{"compound": "rhombohedral Ge3In2S6", "space_group": "R3m, no. 160", "method": "r2SCAN+rVV10", "density of states within about 0.4 eV of the Fermi energy [states/eV per atom]": 0.145}
{"compound": "cubic AlYF6", "space_group": "Fm-3m, no. 225", "system": "ε_biax = +3% in the (001) plane", "method": "r2SCAN", "mass per unit volume [g/cm^3]": 2.880, "mean NN distance [Å]": 1.869, "minimum first-shell coordination distance d_min of Al [Å]": 1.793, "longest Al bond length in the first coordination shell [Å]": 1.854, "strain perpendicular to the (001) plane [%]": -0.525}
{"compound": "tetragonal AgPdLu2", "space_group": "P4/mmm, no. 123", "system": "[110] axis strained by +1.5%, remaining dimensions unchanged", "method": "LAK", "remark": "doubtful", "density of states within about 0.2 eV of the Fermi energy [states/eV per atom]": 0.525, "⟨v_F⟩ [10⁵ m/s]": 7.132}
{"compound": "double perovskite TaInBa2O6", "method": "HSE06", "calculated band gap [eV]": 5.87}
{"compound": "orthorhombic AlMoNb2", "space_group": "Ama2, no. 40", "system": "keeping the W2MoAl lattice", "method": "r2SCAN", "mean NN distance [Å]": 2.545, "Nb-site bond length averaged over the 14 nearest neighbours [Å]": 2.885}
{"compound": "CsRbTe", "space_group": "F-43m", "method": "PBEsol", "bulk modulus K [GPa]": 12}
{"compound": "orthorhombic MoW4", "space_group": "Fmmm, no. 69", "system": "+2.4% uniaxial deformation along [010]", "method": "EAM (force field)", "frequency of the lowest Γ-point optical mode (negative values denote imaginary frequencies) [1/cm]": 76.83}
{"compound": "tetragonal MgNaSb", "space_group": "P4/nmm, no. 129", "experiment": "volume = 27.57 Å³/atom (diffraction)", "method": "PBEsol", "mean atomic volume [Å³/atom]": 27.0}
{"compound": "cubic ZnMg3O4", "space_group": "Pm-3m, no. 221", "system": "pressure: 10 GPa", "method": "r2SCAN", "calculated minimum direct band gap [eV]": 4.790}
{"compound": "monoclinic Zn2HgBeMg2Te6", "space_group": "C2, no. 5", "system": "+4.5% shear, axes [100] and [010]", "method": "r2SCAN", "frequency of the lowest Γ-point optical mode (negative values denote imaginary frequencies) [1/cm]": 34.97, "relative permittivity ε_r (electronic contribution, averaged over directions)": 7.268, "n_∞ (orientational average)": 2.696}
{"compound": "hexagonal V4C2PS", "space_group": "P-6m2, no. 187", "method": "PBEsol", "mean atomic volume [Å³/atom]": 10.8}
{"compound": "LuTeH", "space_group": "P-6m2", "method": "PET-OMat-S (machine-learned potential)", "mean atomic volume [Å³/atom]": 18.5}